Computed values

BaSe3 (P-421m), at 0.5 GPa / GGA-PBEsol / average volume per atom: 26.6 Å3/atom [expt.: BaSe3 (P-421m) at ambient pressure: volume = 28.15 Å³/atom (diffraction)]